| compound | symmetry | system | theory | calculated band gap [eV] | experimental value |
|---|---|---|---|---|---|
| SnSe₂ | I4̄2d, #122 | - | r2SCAN+rVV10 | 1.4 | SnSe2 (P-3m1): band gap 1.31 eV (indirect absorption edge at 5-300 K) |
| TiAl | P4/nmm, #129 | (100) face, 8.4 Å thick film | DFT (r2SCAN) | 0.0 | bulk TiAl (phase not stated): band gap 0 eV (metallic, no gap) |
| CdSnBr₄ | C2/m, #12 | - | HSE06@PBE | 3.0 | - |
| MgSiO₃ | C2/m, #12 | (100) face, 5.2 Å thick film | DFT-PBEsol | 3.0 | bulk MgSiO3 (enstatite, Pbca): band gap 8.8 eV (300 K, normal-incidence specular reflectance) |
| ordered Na₀.₅Li₀.₅H₂OCl | Cmcm, #63 | - | DFT-PBE | 5.1 | - |
| GaAs | - | (110) face, 22.0 Å thick film | MS2 | 1.0 | bulk GaAs (zincblende, F-43m): band gap 1.43 eV |
| ordered Ge₀.₅Si₀.₅O₂ | P2₁, #4 | (001) face, 7.0 Å thick film | vdW-DF-C09 | 3.1 | - |
| Hf2Ti3MoN6 | Cm | - | DFT-PBEsol | 0.0 | - |
| alpha-SnSe | Pnma, #62 | sheet, 2L | DFT (LDA) | 0.7 | SnSe (alpha phase, Pnma): band gap 1.4 eV (few layers, film, 6 layers, 4.2 K, scanning tunneling spectroscopy) |
| antifluorite Mg₂Ge | Fm3̄m, #225 | (311) face, 9.6 Å thick film | LAK | 0.0 | bulk Mg2Ge (Fm-3m): band gap 0.57 eV (optical indirect gap) |
| Tl2SnCl6 | Fm-3m | (111) surface, 5.9 Å film | HSE06@PBE | 3.9 | - |
| spinel CdAl₂O₄ | Fd3̄m, #227 | - | HSE06@PBE | 4.2 | - |
| ordered AlAs₀.₁₂₅P₀.₈₇₅ | P3m1, #156 | - | HSE06@PBE | 2.5 | - |
| MnCoPd₂ | Pmmm, #47 | (110) face, 8.9 Å thick film | revPBE | 0.0 | - |
| Ca₃GeO | Imma, #74 | - | r2SCAN+rVV10 | 0.3 | band gap 0.8 eV (powder, diffuse reflectance) |
| CuPt-ordered In₀.₅Al₀.₅P | R3m, #160 | (112̄0) face, 10.0 Å thick film | HSE03 | 1.5 | In0.5Al0.5P (zincblende random alloy, F-43m): smallest direct gap 2.6 eV (film, low-temperature optical absorption) |
| ordered In₀.₅Ga₁.₅O₃ | R3, #146 | - | HSE06@PBE | 3.8 | In0.5Ga1.5O3 (alloy, monoclinic beta-Ga2O3 type (dominant), C2/m): band gap 4.55 eV (film) |
| Ta₃Nb₄VC₈ | Cm, #8 | - | r2SCAN+SOC | 0.0 | - |
| Hg₂ZnTe₃ | Cc, #9 | - | PBE+D3 | 0.0 | - |
| SnPtSe4 | C2/m | sheet, 2 layers | HSEsol | 1.2 | - |
| Mg₂SnO₄ | Pbam, #55 | (100) face, 7.8 Å thick film | PBE+D3 | 1.7 | - |
| SrCuNiAs₂ | I4̄m2, #119 | (100) face, 6.2 Å thick film | DFT-PBEsol | 0.0 | - |
| α-cristobalite SiO₂ | P4₁2₁2, #92 | (001) face, 7.0 Å thick film | r2SCAN+D3(BJ) | 4.1 | bulk SiO2 (α-quartz, P3121): band gap 8.9 eV |
| MnAu2 | I4/mmm | (001) surface, 13.0 Å film | DFT (r2SCAN) | 0.0 | - |